Simulation summary

Ni6NbTi5 (Immm) | r2SCAN | density of states within about 0.4 eV of the Fermi energy: 0.906 states/eV per atom | modulus of rigidity (Hill average): 40.87 GPa | Young's modulus (Voigt–Reuss–Hill average): 113.8 GPa | Hill-averaged Poisson ratio: 0.392 | longitudinal wave speed c_L in a polycrystal: 5.708 km s⁻¹ | polycrystalline transverse sound velocity: 2.403 km s⁻¹
CdCu2SiS2Se2 (C2), [100], [010] shear strain component = +1.5% | HSE06 | calculated lowest direct bandgap: 1.882 eV | directional harmonic mean hole mass ⟨1/m_h*⟩⁻¹: 0.447 m_e | total energy per atom referenced to zero strain: 0.574 meV atom⁻¹ | shear stress τ: 0.579 GPa
zinc-blende magnesium selenide, biaxial ε_∥ = -1.5%, (001) plane | HSE06 | volume per atom: 26.0 Å^3/atom
MnP-type ruthenium monophosphide, at a pressure of 12 GPa | PBEsol | volume per atom: 12.6 Å^3/atom
In3Ga3Al4P6Bi4 (Cm) | HSE06 | calculated band gap: 0.00 eV
dinickel boride (Ni2B) (I4/mcm), uniaxial strain ε = +1% along [001] | HSEsol | density of states within about 0.2 eV of the Fermi energy: 0.363 states/eV per atom
defect chalcopyrite manganese gallium selenide, ↑↓↑↓ spin order | PBEsol+U | largest local magnetic moment (spin contribution): 4.345 μB | energy relative to the ferromagnetically initialized state: -3.535 meV per Mn atom; vs measured: MnGa2Se4 (I-4): ordered moment 4.8 μB (for Mn, neutron powder diffraction at 4.2 and 3 K)
ordered Mo0.5W0.5Te2 (P-6m2) | LAK | calculated band gap: 0.94 eV
Cd2PbSTe2 (Imm2), +1.5% (001) biaxial strain, out-of-plane dimension fixed | r2SCAN | total energy per atom referenced to zero strain: 3.538 meV atom⁻¹ | direction-averaged in-plane stress σ_ip (positive for tension): 1.177 GPa
Zn3HgBe3Se7 (R3m), lattice parameters set to Be3HgZn3S7 values | PBEsol | CBM effective mass: 0.39 m_e
dinickel silicide (Ni2Si) (Pnma) | r2SCAN | calculated band gap: 0.00 eV; vs measured: band gap 0 eV (metallic, no gap)
ZnBa3As2O (P4/mmm), at a pressure of 2 GPa | PBEsol | volume per atom: 30.5 Å^3/atom